First-principles data

According to r²SCAN, TiPd4Al3 (R-3m) has a unscreened plasma energy of free electrons of 3.54 eV, a least unscreened plasma energy over polarisations of 3.48 eV, a lowest plasmon of 16.18 eV, a plasmonic quality −ε1/ε2 at 633 nm of 0.38, a sunlight absorbed by an opaque piece of 41 % and a daylight through a 10 nm film of 31 %.
At the r²SCAN level, SrNiZn2 (R-3m) shows a states at the Fermi level of 0.51 per eV per atom.
According to r²SCAN, La2RhPt3Al4 (P-4m2) has an interband ε2 (0.5 eV) of 70, an interband ε2 (0.75 eV) of 56, an interband ε2 (1 eV) of 39, an interband ε2 (1.25 eV) of 29, an interband ε2 (1.5 eV) of 20 and an interband ε2 (2 eV) of 13.
At the HSE level, K2Mn3Br2Cl6 (R-3m) shows a sizes of the largest moments within atomic spheres (Mn) of 4.50 μB.
According to r2SCAN+rVV10, Ca6AsP2Cl3 (C2/m) has an electron density of states mass of 1.2 m_e, an effective density of conduction states at 300 K of 3.2e+19 per cm³, a distance to the next conduction band of 0.51 eV, a hole mass of 2.0 m_e, a hole density of states mass of 2.8 m_e and an effective density of valence states at 300 K of 1.2e+20 per cm³.
At the r2SCAN+U level, NiMnF6 (R-3) shows a mean electron effective mass of 3.80 electron masses.
According to r²SCAN, K2TlBO3 (Pmmn) has a volume of 17.5 Å³ per atom.
According to HSE, Rb2Os3O5Cl7 (C2/c) has a sizes of the largest moments within atomic spheres (O) of 0.34 μB and a sizes of the largest moments within atomic spheres (Os) of 0.30 μB.
At the r²SCAN level, Na2Y2B2TeO10 (P2_1/c) shows an elastic constant (C44) of 47.8 GPa, an elastic constant (C55) of 42.1 GPa, an elastic constant (C66) of 47.9 GPa, an elastic constant (C15) of -3.7 GPa, an elastic constant (C25) of 8.5 GPa and an elastic constant (C35) of -35.0 GPa.
At the r²SCAN level, C15 LaPt2 (Fd-3m) shows a volume of 19.9 Å³ per atom. Experiment gives it a volume of 19.43 Å³/atom (diffraction).
According to r²SCAN, Nb3B2As (P6_3/mmc) has a plasma frequency of 3.32 eV, a rms Fermi velocity of 5.17 ×10⁵ m/s, a resistivity times mean free path of 24.0 ×10⁻¹⁶ Ω m², a lowest plasma frequency of 2.34 eV, a highest plasma frequency of 4.70 eV and a resistivity times mean free path along best axis of 12.9 ×10⁻¹⁶ Ω m².
At the r2SCAN+rVV10 level, Cs2NiP2S6 (P2_1/c) shows an elastic constant (C11) of 85.1 GPa, an elastic constant (C12) of 8.0 GPa, an elastic constant (C13) of 8.2 GPa, an elastic constant (C22) of 34.4 GPa, an elastic constant (C23) of 13.7 GPa and an elastic constant (C33) of 30.1 GPa.
According to HSE, Tl2TeI4Cl2 (C2/m) has a calculated least direct gap of 2.30 eV, a calculated band gap with spin-orbit coupling of 1.93 eV and a calculated least direct gap with spin-orbit coupling of 2.08 eV.
According to r²SCAN, Pd4Ag3Bi (I4/mmm) has a states at the Fermi level of 0.32 per eV per atom.
According to r2SCAN+U, beta-BaV2(P2O7)2 has an electrons per atom (filled shells, O 2p) of 5.0 and a band centre from the valence band top (filled shells, O 2p) of -4.65 eV.
According to r²SCAN, Y2ScGa (P4/mmm) has a mean Bader charge (Y) of 1.04 e and a mean Bader charge (Ga) of -1.78 e.
At the r2SCAN shifted to the HSE06 gap level, SrLaAuS3 (Cmcm) shows a calculated onset above band gap of 0.07 eV, an onset of direct absorption at 10 per μm of 3.30 eV, a direct absorption at 589 nm of 0.00 per μm and an efficiency of an ideal solar cell 0.5 μm thick by direct absorption of 10.4 %.
According to r²SCAN, PtZn2Al6 (Immm) has a volume of 17.1 Å³ per atom.
At the r2SCAN+rVV10 level, K4EuP2S8 (Ibam) shows a hole mass (along c) of 38 m_e.
According to r2SCAN+U, RbCo(SeO4)2 (P-1) has an electrons per atom (filled shells, O 2p) of 4.9 and a band centre from the valence band top (filled shells, O 2p) of -2.21 eV.
At the r²SCAN level, SmNi2B2 (C2/c) shows a reflectance (450 nm) of 45 %, a reflectance (550 nm) of 52 %, a reflectance (633 nm) of 50 % and a reflectance (650 nm) of 50 %.
At the r²SCAN level, SrPO3F (P2_1/c) shows a bulk over shear modulus of 1.79, a longitudinal sound speed of 5.22 km/s, a transverse sound speed of 2.95 km/s, a mean sound speed of 3.29 km/s, a Debye temperature of 409 K and a minimum lattice thermal conductivity of 1.1 W/(m K).
At the r²SCAN level, CsBaSbF6 (P3) shows a mean Bader charge (Cs) of 0.92 e, a mean Bader charge (Ba) of 1.74 e, a mean Bader charge (Sb) of 2.23 e and a mean Bader charge (F) of -0.82 e.
At the r²SCAN level, ScV2Al20 (Fd-3m) shows a volume of 16.0 Å³ per atom. In experiments on ScV2Al20 (Fd-3m), the volume is 16.56 Å³/atom (diffraction).